Simulation summary

We ran DFT-PBEsol on Mg2CdSc6In3 in C2/m (+1.2% biaxial strain in the (100) plane) (remark: without LO-TO splitting) and found that its highest zone-center phonon is 286 cm-1. We ran HISS on MnFe5 in F-43m (at 5 GPa) (remark: doubtful: the run may have ended in a false, metastable or unconverged electronic or spin state; without LO-TO splitting) and found that its highest zone-center phonon is 378 cm-1. When Nb2VMn in Fm-3m is calculated with MACE-MPA-0 (machine-learned potential) (remark: without LO-TO splitting), the highest zone-center phonon is 216 cm-1. In experiments on unstrained AgAlO2 (3-layer polytype, R-3m), the highest zone-centre phonon is 711 cm⁻¹ (powder, Raman). We ran DFT-r2SCAN on 3R-silver aluminium oxide (+2.4% biaxial strain in the (10-10) plane) (remark: without LO-TO splitting) and found that its highest zone-center phonon is 668 cm-1. We ran DFT (LDA) on P2O2Se in I4/mmm (remark: without LO-TO splitting) and found that its highest zone-center phonon is 493 cm-1. We ran PET-OMat-S+D3(BJ) (machine-learned potential) on KHg2InSe4 in I222 (remark: without LO-TO splitting) and found that its highest zone-center phonon is 232 cm-1. We ran DFT-PBEsol on Cs2KMoI6 in Fm-3m (remark: without LO-TO splitting) and found that its highest zone-center phonon is 192 cm-1. We ran DFT-PBEsol on ilmenite-type zinc metatitanate in R-3 (+2.25% uniaxial strain along [0001], other dimensions held) (remark: without LO-TO splitting) and found that its highest zone-center phonon is 677 cm-1. When Ta4W in R-3m is calculated with DFT-PBEsol (remark: without LO-TO splitting), the highest zone-center phonon is 175 cm-1. We ran DFT-HSE06 on GeSi5C2 in P3m1 (remark: without LO-TO splitting) and found that its highest zone-center phonon is 745 cm-1. We ran SevenNet-l3i5 (machine-learned potential) on BaPbF4 in P4/mmm (remark: without LO-TO splitting) and found that its highest zone-center phonon is 313 cm-1. We ran DFT-r2SCAN on Ca3Zn2Ga in P4/mmm (+1% biaxial strain in the (100) plane, other dimensions held) (remark: without LO-TO splitting) and found that its highest zone-center phonon is 175 cm-1.